Q: What does DFT-PBEsol give for the (100) surface plane of ferroelectric orthorhombic hafnium oxide (10.4 Å film) (remark: doubtful: the cells may differ in a second way, such as a distortion that only some of them made, so their differences needn't come from the stated change)?
A: The ionization energy is 7.2 eV.

Task: estimate the HSE06@PBE result for a 2D sheet of 2H-WSSe (1 layer) (remark: doubtful).
Answer: ionization energy 5.3 eV

Q: What does DFT-PBEsol give for the (100) surface plane of ZrHfO4 (space group I-4m2) (6.0 Å film)?
A: The ionization energy is 6.5 eV.

Q: What does PBE0 give for the (11-20) surface plane of SnSi5 (space group P3m1) (4.0 Å film, hydrogen-capped)?
A: The ionization energy is 5.9 eV.

Q: What does HSE06@PBE give for the (001) surface of NaO3Br (space group P213) (13.3 Å film)?
A: The ionization energy is 7.9 eV.

Q: What does DFT (LDA) give for a 2D sheet of CdI2-type germanium diiodide (space group P-3m1) (4 layers)?
A: The ionization energy is 6.1 eV.

Task: estimate the revPBE+D3 result for the (110) surface of chalcopyrite CuInSe2 (space group I-42d) (4.1 Å film).
Answer: ionization energy 5.2 eV
Measurements on CuInSe2 (I-42d) find an ionisation energy of 5.65 eV (single crystal, (011) face, photoelectron spectroscopy).

Q: What does HSE06@PBE give for a (0001) film of Si3N4 (about 7 Å thick, with Sb for the outermost N)?
A: The ionization energy is 5.7 eV.

Q: What does AM05 give for the (11-20) surface plane of InScN2 (space group P3m1) (3.5 Å film)?
A: The ionization energy is 4.3 eV.

Task: estimate the DFT (LDA) result for a 2D sheet of SnZnS2 (space group R3m) (4 layers) (remark: doubtful).
Answer: ionization energy 4.8 eV

Task: estimate the DFT-PBE result for the (001) surface plane of alpha-cristobalite germanium dioxide (space group P41212) (5.5 Å film).
Answer: ionization energy 8.1 eV

Task: estimate the DFT (r2SCAN) result for the (110) surface plane of diamond (carbon) (8.8 Å film, hydrogen-capped).
Answer: ionization energy 3.1 eV